| Crystal | Space group | System | Functional | Remark | Result | experiment |
|---|---|---|---|---|---|---|
| PtCu₄ intermetallic | I4/m | - | PET-OMAD-S (machine-learned potential) | - | lowest optical phonon at the zone centre (negative if imaginary) 130.3 cm⁻¹ | - |
| A15 V3Pt | Pm-3n | - | MACE-MPA-0 (machine-learned potential) | without LO-TO splitting | top optical phonon 231 cm⁻¹ | - |
| GaSiO3 | P-31m | +2.25% shear strain between [0001] and [11-20] | r²SCAN | without LO-TO splitting | top optical phonon 830 cm⁻¹ | - |
| V₃Mo₂ intermetallic | R-3m | external pressure of 12 GPa | GGA-PBEsol | without LO-TO splitting | top optical phonon 301 cm⁻¹ | - |
| Sr₄CoAu intermetallic | P4/mmm | - | PBEsol+SOC | - | density of states within about 0.2 eV of the Fermi level 1.283 states/eV per atom; largest spin moment on one atom 1.175 μB; largest orbital moment on one atom, in size 0.213 μB | - |
| AsCo₂SiY | I4mm | - | r²SCAN | - | net moment 0.29 μB per atom | - |
| CoPt2 | Immm | - | MACE-MPA-0 (machine-learned potential) | - | lowest optical phonon at the zone centre (negative if imaginary) 91.76 cm⁻¹ | - |
| rock-salt ZrC | Fm-3m | +1% uniaxial strain along [111] | CHGNet 0.3.0 (machine-learned potential) | without LO-TO splitting | top optical phonon 253 cm⁻¹ | unstrained ZrC (Fm-3m): zone-centre TO phonon = 13 THz (zone-centre optical mode, TO and LO not distinguished) |
| Mg4Pd2SnGe | P-6m2 | - | GGA-PBEsol | - | lowest optical phonon at the zone centre (negative if imaginary) 55.34 cm⁻¹ | - |
| NbIrCuAl intermetallic | F-43m | - | r²SCAN | - | volume 14.6 Å³ per atom | - |
| ordered Cr₃Al₀.₅Ga₀.₅N | Fm-3m | - | HSE | - | volume 10.7 Å³ per atom | - |
| Al₂CN₂O₂ | P6₃/mmc | - | revTPSS | - | mean electron mass 1.57 electron masses | - |
| Cu₄PtAl₅ intermetallic | P4/mmm | - | r²SCAN-L | - | calculated band gap 0.00 eV | - |
| Zr₂VN₃ (zirconium vanadium nitride) | Immm | - | MACE-MPA-0 (machine-learned potential) | - | shear modulus (Hill average) 113.3 GPa; Young's modulus (Hill average) 290.8 GPa; Poisson's ratio (Hill average) 0.283; longitudinal speed of sound in a polycrystal 7.443 km/s; transverse speed of sound in a polycrystal 4.096 km/s; elastic Debye temperature 606.0 K | - |
| beta-cristobalite-type GeO₂ | I-42d | (001) plane strained biaxially by +1% | PET-OMat-S (machine-learned potential) | - | mean lattice thermal conductivity at 300 K 16.06 W/(m K); lattice thermal conductivity across the c axis at 300 K 17.89 W/(m K); lattice thermal conductivity along the c axis at 300 K 12.40 W/(m K); mean lattice thermal conductivity at 300 K with a single isotope of each element 16.43 W/(m K) | GeO2 (P42/mnm): thermal conductivity = 52.9 W/(m K) (film, 1100 nm, along c, 300 K, time-domain thermoreflectance) |
| HfZrPtS6 | P3m1 | +2.25% biaxial strain in the (0001) plane | r²SCAN+D3(BJ) | without LO-TO splitting | top optical phonon 343 cm⁻¹ | - |